formula & space group & case & theory & remark & result & experiment \\
\hline
O2Ti(H) & - & - & r²SCAN & - & average surface energy of the equilibrium crystal shape 0.54 J/m2; Wulff area fraction of the main facet family 70 %; degree of flatness of the equilibrium particle shape 1; elongation of the Wulff shape 1.98; particle sphericity from the Wulff construction 0.83; energy of formation of a 5 nm nanocrystal -3.199 eV atom⁻¹ & TiO2 (rutile, P42/mnm): mean surface energy 2.2 J/m² (surface enthalpy) \\
Ba2SnWO6 & P21/c & - & r²SCAN & - & ΔH_f -2.52 eV atom⁻¹ & - \\
LaO2Y & R-3m & - & PBEsol & - & rigidity modulus 44 GPa; E 116 GPa & - \\
Ir8SiTa2(113) slab & P4/mmm & - & r²SCAN & - & E_vac − E_F 5.24 eV & - \\
CsCuS3Te & C2/m & - & r2SCAN+rVV10 & - & atomic volume 28.9 Å³ per atom & - \\
Al2FeTc(311) slab & Fm-3m & - & r²SCAN & - & E_vac − E_F 4.18 eV & - \\
BaNaO6SbZr & P4/nmm & pair: Ba Na & a learned potential, in random cells that it relaxed and DFT didn't & - & ordering energy ΔE_ord from a machine-learned interatomic potential, in cells optimised with that potential and not with DFT 4 meV per atom & - \\
AlFe4Si3 & P4/mmm & - & r²SCAN & - & atomic volume 10.4 Å³ per atom & - \\
AgCa17Mo5O36Tc & P1 & - & HSE06 & - & calculated band-gap energy (incl. SOC) 1.64 eV & - \\
Na4Hf3Be8 & R-3m & - & r2SCAN+rVV10 & - & magnetization M 0.00 μB per atom & - \\
N2RaTi & P21/c & - & r2SCAN+rVV10 & - & atomic volume 18.5 Å³ per atom & - \\
BaS3Sb6Sc6Sr2Zr6 & Pmmn & - & r²SCAN & - & bulk modulus 72 GPa & - \\
C5Sc4Zr2 & C2/m & - & r²SCAN & - & bulk modulus 135 GPa & - \\
Hf2AsN2 & P-3m1 & - & r²SCAN & - & ΔH_f -1.52 eV atom⁻¹ & - \\
GaNi3Si5 & Imm2 & - & r²SCAN & - & ΔH_f -0.38 eV atom⁻¹ & - \\
CsSc13Ti6S32 & P2/m & - & r2SCAN+rVV10 & - & bulk modulus 23 GPa & - \\
Al2CaO4 & P63 & - & r²SCAN & - & bulk modulus 85 GPa & - \\
CsSi & I-42m & - & HSE06 & - & calculated direct band gap 2.05 eV; calculated band-gap energy (incl. SOC) 1.80 eV & - \\
B2Rh2Ta & P31 & - & r²SCAN & - & ΔH_f -0.29 eV atom⁻¹ & - \\
Mn4Al5Bi & P4/nmm & (001) surface & r²SCAN & - & E_vac − E_F 4.06 eV & - \\
Zr5AgHg2 & I4/mmm & - & r²SCAN & - & calculated band gap E_g 0.00 eV & - \\
Ca3GeS4Y2(010) slab & Cm & - & r²SCAN & - & surface energy σ 0.61 J/m2 & - \\
Mg4In4SiTe12 & I-4 & - & HSE06 & - & calculated direct band gap 1.62 eV & - \\
AlTi2W11 & Cmmm & spin-restricted & r²SCAN & - & atomic volume 15.8 Å³ per atom & - \\
BaCuScTe3(130) slab & Cmcm & against: TiO2 & HSE06, as a correction to r2SCAN+rVV10 & about 0.9 eV more on a face of like energy & ionization energy (HSE06) 4.11 eV; HSE06 electron affinity 3.25 eV & - \\
Bi2CaPb2 & R-3m & hydrogen interstitial & r²SCAN & in a cell of 15 atoms & volume change on inserting one H atom 6.9 Å³ & - \\
CsSnP & P63mc & (21-30) surface & r²SCAN & - & ionization potential (IP) 2.41 eV & - \\
Ca3PbS4 & P21/m & - & HSE06 & - & calculated direct band gap 3.16 eV; calculated band-gap energy (incl. SOC) 2.64 eV & - \\
O4SrW & P4/nbm & - & r²SCAN & - & bulk modulus 72 GPa & O4SrW (scheelite, I41/a): bulk modulus 63 GPa (powder, ADXRD in diamond-anvil cell) \\
ordered BSe0.5S0.5 & R3m & gap: HSE06, wavelength: 589, thickness: 500 & r2SCAN with independent particles and HSE06's gap, at long wavelengths & - & static refractive index in the independent-particle approximation 2.52; zero-frequency birefringence at the independent-particle level 0.409 & - \\
ScHf2TaC4 & R-3m & - & r²SCAN & - & atomic volume 12.2 Å³ per atom & - \\
HfLa3N4 & R-3m & - & r²SCAN & - & surface energy for the energetically favored orientation and termination 0.62 J/m2; work function Φ for the most stable facet and termination 1.51 eV & - \\